Simulation summary

Within r²SCAN+D3(BJ), Ga2TeSe (P-6m2) (at 3 GPa) is found to have a volume of 25.2 Å³/atom.
NbMo5N6 (C2/m) (+1.5% uniaxial strain along [001]) was studied in PET-OMat-S (machine-learned potential), where its volume equals 10.3 Å³/atom.
Within PET-OMat-S (machine-learned potential), Sr3Ru2O7 (I4/mmm) is found to have a volume of 13.4 Å³/atom. In experiments on Sr3Ru2O7 (I4/mmm), the volume is 12.96 Å³/atom (diffraction).
cubic ReO3 (+1% axial strain in the [001] direction) was studied in PBE, where its volume equals 13.7 Å³/atom. In the lab, unstrained ReO3 (Pm-3m) shows a volume of 13.02 Å³/atom (diffraction).
Within PET-OMat-S (machine-learned potential), TiNbAl2 (P4/mmm, #123) is found to have a volume of 16.6 Å³/atom.
Within SevenNet-0 (machine-learned potential), Ge3Si3N8 (C2, #5) is found to have a volume of 10.6 Å³/atom.
HfZrO4 (C2/m, #12) was studied in PBE, where its volume equals 11.0 Å³/atom.
Within LDA, MnNi2Cu (Cmmm, #65) is found to have a volume of 10.5 Å³/atom.
Within GFN1-xTB (tight binding), AlB5N6 (Amm2, #38) (remark: doubtful: it relaxed to a cell whose proportions differ from the given one's by over 8%) is found to have a volume of 10.9 Å³/atom.
Ag2InSn (P-6m2) was studied in PET-MAD-S 1.6 (machine-learned potential), where its volume equals 21.3 Å³/atom.
Within SevenNet-l3i5+D3(BJ) (machine-learned potential), WMoS2Se2 (P-6m2, #187) (under an applied pressure of 6 GPa) is found to have a volume of 17.1 Å³/atom.
Sn2BiTaO6 (Amm2, #38) was studied in PBEsol, where its volume equals 16.2 Å³/atom.
Sn2Si2CGe3 (Amm2) (+0.5% uniaxial strain along [010]) was studied in LDA, where its volume equals 20.5 Å³/atom.
Within rev-vdW-DF2, Mo4SeTe7 (P3m1, #156) is found to have a volume of 25.0 Å³/atom.
Mg2TiGeO6 (R3) (at 20 GPa) was studied in rigid-ion Morse (force field), where its volume equals 9.4 Å³/atom.
Within MACE-MPA-0 (machine-learned potential), Cu3SbSe4 (I-42m) is found to have a volume of 23.6 Å³/atom. As measured, it has a volume of 22.59 Å³/atom (diffraction).